| Formula | Symmetry | System | Functional | Remark | Result | experiment |
|---|---|---|---|---|---|---|
| Cs2Ag2ZrSe4 | C222, No. 21 | - | GAM | - | electron effective mass 0.36 m0 | - |
| Ga2ScAl3N4P2 | Cm | -1% biaxial strain in the (001) plane | r²SCAN | - | E(ε) − E(0) 2.199 meV per atom; mean in-plane normal stress in the tension-positive convention -2.390 GPa | - |
| manganese silicon telluride | P-31c, No. 163 | at 6 GPa | TM | not the ground state | magnetization M 0.8 μB per atom | - |
| BeO | Fm-3m | - | LDA | - | calculated direct gap E_g,dir 9.125 eV | BeO (wurtzite, P63mc): band gap = 10.6 eV |
| SnSi4C5 | P3m1 | - | r²SCAN | - | elastic stiffness coefficient c13 57.27 GPa; elastic stiffness coefficient c33 512.0 GPa; elastic stiffness coefficient c44 134.3 GPa; Poisson's ratio (Hill) 0.182; empirically estimated Vickers hardness 24.65 GPa; aggregate compressional wave velocity V_P 9.959 km s⁻¹ | - |
| CaSbAsO6 | P312, No. 149 | - | PBEsol | - | electron effective mass 0.42 m0 | - |
| Ga2Al8P4Sb5As | C2, No. 5 | ε_biax = +2% in the (001) plane, all other strains zero | r²SCAN | - | harmonic average of the effective mass of holes over crystal directions 0.217 m0; E(ε) − E(0) 9.156 meV per atom; mean in-plane normal stress in the tension-positive convention 2.853 GPa | - |
| Mn3Pb | P63/mmc | at 2 GPa | r²SCAN | - | shear sound speed (polycrystalline) 2.215 km s⁻¹; Debye temperature (elastic) 280.8 K | - |
| K3NaAu2As2 | Pm | - | LDA | - | calculated band gap E_g 0.7 eV | - |
| Ca3Ga2O6 | I4/mmm, No. 139 | - | HSE06 | - | calculated direct gap E_g,dir 4.152 eV | - |
| Ca2Ga2O5 | Ima2 | +2% biaxial strain in the (001) plane, other dimensions held | r²SCAN | doubtful | harmonic average of the effective mass of holes over crystal directions 1.076 m0 | - |
| In3S4 | Fd-3m, No. 227 | +2% isotropic strain within the (001) plane | r²SCAN | - | average DOS within approximately ±0.4 eV of the Fermi level 0.332 states/eV per atom; mean in-plane normal stress in the tension-positive convention 0.867 GPa | - |